When InGaAlSb3 (No. 44) (uniaxial strain ∥ [001]: +1%) is calculated with HSE06@PBE, the theoretical bandgap energy is 0.86 eV.
We ran HSE06@PBE on a freestanding sheet of GaTe and found that its theoretical bandgap energy is 2.12 eV.
When ZrTiSe4 (No. 115) (at 2 GPa) is calculated with GGA-PBEsol, the theoretical bandgap energy is 0.00 eV.
We ran WC on In4NPAs2 (No. 1) and found that its theoretical bandgap energy is 0.00 eV.
When MgCd2ZnO4 (No. 156) is calculated with GGA-PBE, the theoretical bandgap energy is 0.39 eV.
We ran PW91 on a sheet of Sb4S3SeTe2 (+4% uniaxial strain along a shortest lattice vector) and found that its theoretical bandgap energy is 0.53 eV.
When HfNb2TiO8 (No. 6) (at 2 GPa) is calculated with LAK, the theoretical bandgap energy is 0.00 eV.
We ran LDA on PdPt3Ge2Si2 (No. 6) (+2.4% biaxial strain in (001), no Poisson relaxation) and found that its theoretical bandgap energy is 0.00 eV.
When B6P (No. 166) (uniaxial strain ∥ [0001]: -0.5%) is calculated with HSE, the theoretical bandgap energy is 3.22 eV. When unstrained B6P (boron carbide type, R-3m) is measured, the band gap is 3.3 eV (300 K, indirect, E perpendicular to c, optical absorption).
When TiNiSi (No. 216) (biaxially strained by -1.2% in the (110) plane) is calculated with GGA-PBEsol, the theoretical bandgap energy is 0.72 eV.
When WMo3 (No. 123) is calculated with PW91, the theoretical bandgap energy is 0.00 eV.
When ZrWB4 (P-6m2) is calculated with SCAN, the theoretical bandgap energy is 0.00 eV.
When Zn4SSe3 (No. 6) is calculated with PBE0@PBE, the theoretical bandgap energy is 3.28 eV.
We ran LDA on ZrWSSe3 (P3m1) and found that its theoretical bandgap energy is 0.00 eV.
We ran BLYP on Mn3Co3S8 (R-3m) (+2.4% biaxial strain in the (0001) plane, other dimensions held) and found that its theoretical bandgap energy is 0.00 eV.
We ran GW (G0W0@PBE) on SnTiO4 (No. 216) and found that its theoretical bandgap energy is 6.16 eV.
When WMoS4 (No. 6) is calculated with HSE, the theoretical bandgap energy is 0.00 eV. Experimentally, WMoS4 (alloy, P63/mmc) has a band gap of 1.4 eV (photoluminescence at ambient conditions).
We ran LDA on ReCl6 (No. 148) (at 6 GPa) and found that its theoretical bandgap energy is 0.00 eV.
We ran HSE on trigonal Se and found that its theoretical bandgap energy is 1.06 eV. In the lab, it shows a band gap of 1.74 eV (hexagonal, 300 K).
We ran GFN1-xTB (tight binding) on GeSi4C5 (No. 160) and found that its theoretical bandgap energy is 2.19 eV.
We ran HSE06@PBE on α-WSnO4 (biaxially strained by -1.2% in the (010) plane) and found that its theoretical bandgap energy is 1.82 eV. Experimentally, unstrained WSnO4 (α (orthorhombic), Pnna) has a band gap of 1.7 eV (indirect, approximate).
When B2 RuNb (Pm-3m) is calculated with WC, the theoretical bandgap energy is 0.00 eV.
When Sc2InAl2N5 (R-3m) (-1% uniaxial strain along [0001]) is calculated with LDA, the theoretical bandgap energy is 1.33 eV.
When perovskite NaZnF3 (biaxially strained by +3% in the (001) plane) is calculated with GGA-PBEsol, the theoretical bandgap energy is 3.60 eV.
We ran GGA-PBE on TiMo (No. 65) (biaxially strained by -1% in the (001) plane) and found that its theoretical bandgap energy is 0.00 eV.
When ZrVSe4 (No. 7) (+1.6% biaxial strain in (001), no Poisson relaxation) is calculated with PW91, the theoretical bandgap energy is 0.00 eV.
We ran LDA on Cu2GaAlO4 (P-3m1) (+1% uniaxial strain along [11-20]) and found that its theoretical bandgap energy is 1.36 eV. Experimentally, unstrained CuAl0.5Ga0.5O2 (alloy, R-3m) has a band gap of 2.84 eV (optical absorption).
We ran HSE06@PBE on Mg3Zn5S8 (Pm) and found that its theoretical bandgap energy is 3.50 eV.
We ran HSE on α-quartz SiO2 (P3221) (-3% uniaxial strain along [1-100]) and found that its theoretical bandgap energy is 7.64 eV. When unstrained SiO2 (hexagonal, P3121) is measured, the band gap is 8.9 eV (direct).
When Hf2Nb2CN3 (No. 166) is calculated with optB88-vdW, the theoretical bandgap energy is 0.00 eV.
When a freestanding sheet of Sn2Ge2P2IBr (under an in-plane biaxial strain of +0.75%) is calculated with PW91 (remark: doubtful: the k-points may have missed a band edge, or a crossing of bands), the theoretical bandgap energy is 1.06 eV.
We ran GGA-PBEsol on Re2MoO9 (No. 123) and found that its theoretical bandgap energy is 0.00 eV.